DFT results

Crystal	Symmetry	Case	Theory	Result	lab value
berndtite (S2Sn)	P-3m1, trigonal	+2.25% shear strain between [1-100] and [0001]	TASK	calculated smallest direct gap 2.689 eV	unstrained S2Sn (P-3m1): smallest direct gap 2.88 eV (optical measurement)
Au2HPS4	P1, triclinic	+2% biaxial strain in the (001) plane	SOGGA11-X	calculated smallest direct gap 5.046 eV	-
Hg3S5Se3Zn5	P3m1, trigonal	-2.4% biaxial strain in the (0001) plane	SCAN0	calculated smallest direct gap 1.210 eV	-
hexagonal Al4C4Si	-	+1.5% uniaxial strain along [11-20]	TASK	calculated smallest direct gap 2.457 eV	unstrained Al4C4Si (hexagonal wurtzite-type Al4C4Si, P63mc): smallest direct gap 3.2 eV (phase modulated spectroscopic ellipsometry)
Li2TiTeO6	Fm-3m	-	mBJ	calculated smallest direct gap 2.796 eV	Li2TiTeO6 (Pnn2): band gap 3.67 eV
AgCl4Cu3	I-42m, tetragonal	+1.6% biaxial strain in the (001) plane	TASK	calculated smallest direct gap 1.493 eV	-
Cd5OS4	I-4m2, tetragonal	-	r2SCAN+D3(BJ)	calculated smallest direct gap 1.212 eV	-
ordered Sn0.5Si0.5O2	I-4, tetragonal	+3% biaxial strain in the (001) plane	DD-r2SCANH	calculated smallest direct gap 7.983 eV	-
Cd2S2Se3Zn3	Imm2, orthorhombic	+1% biaxial strain in the (001) plane	HSE06	calculated smallest direct gap 2.034 eV	-
Ge3Se4O2	P1	+2.4% biaxial strain in the (010) plane	GW (G₀W₀@r2SCAN)	calculated smallest direct gap 2.734 eV	-
CSbO3	R-3m	-	HSE06+D3	calculated smallest direct gap 2.727 eV	-
GeO3Zn	Pmma, orthorhombic	-	r²SCAN	calculated smallest direct gap 1.623 eV	-
CuKSe	Cmcm, orthorhombic	-	HSE06	calculated smallest direct gap 3.089 eV	-
Sb2S2Te	R-3m	-1.5% biaxial strain in the (0001) plane	rev-vdW-DF2	calculated smallest direct gap 0.784 eV	-
AlBN2	Cm, monoclinic	+1.5% biaxial strain in the (001) plane	DSH	calculated smallest direct gap 5.498 eV	-
Ba2CaS4Sr	P2/m, monoclinic	-	DD-r2SCANH	calculated smallest direct gap 3.906 eV	-
Ag2HfI6	R-3, rhombohedral	on the lattice of Na2HfI6	r²SCAN	calculated smallest direct gap 1.798 eV	-
ordered CdSe0.5Te0.5	I-42d, tetragonal	at 2 GPa	WC	calculated smallest direct gap 0.585 eV	-
Ba3SSe2	P-3m1, trigonal	on the lattice of Pb3SSe2	HSE06	calculated smallest direct gap 2.486 eV	-
As2Ga3P	Cmc2_1, orthorhombic	on the lattice of Al3PAs2	HSE06	calculated smallest direct gap 1.665 eV	-
NiAs-type MgSe	-	+1% biaxial strain in the (0001) plane	HLE17	calculated smallest direct gap 3.016 eV	unstrained MgSe (zincblende, F-43m): band gap 4.0 eV
C40 CrSi2	-	-	PBEsol	calculated smallest direct gap 0.526 eV	smallest direct gap 0.67 eV (optical absorption)
MgHg3ZnTe5	R3m	+2.4% uniaxial strain along [11-20]	HSE06	calculated smallest direct gap 0.460 eV	-
MgO3Sn	C2/m, monoclinic	-	HISS	calculated smallest direct gap 5.041 eV	-
ordered Sn0.25Si0.75	Cm, monoclinic	+1.5% biaxial strain in the (001) plane	HSE06	calculated smallest direct gap 1.087 eV; strain energy 5.197 meV per atom; mean biaxial stress (tension positive) 2.341 GPa	-
BrGa2ITe2	Cm, monoclinic	on the lattice of Al2Te2BrI	HSE06+D3	calculated smallest direct gap 1.876 eV	-
wurtzite ZnTe	P63mc	+3% uniaxial strain along [0001]	LDA	calculated smallest direct gap 1.140 eV	ZnTe (P63mc): band gap 2.3 eV (nanostructure, micro-photoluminescence of single nanowires at room temperature)
GeO8Si2Sn	Immm, orthorhombic	-	DD-PBE0	calculated smallest direct gap 5.574 eV	-
As2BGa	P-4m2, tetragonal	at 9 GPa	TASK	calculated smallest direct gap 1.186 eV	-
Ge5SSeTe3	Cm, monoclinic	+1% biaxial strain in the (001) plane	HSE06	calculated smallest direct gap 1.018 eV; strain energy 0.882 meV per atom; mean biaxial stress (tension positive) 0.553 GPa	-
AsAu2S4Sb	P1, triclinic	-1% biaxial strain in the (010) plane	HSEsol	calculated smallest direct gap 2.242 eV	-
RbLiSO4	F-43m	on the lattice of CsLiSO4	SCAN0	calculated smallest direct gap 7.666 eV	-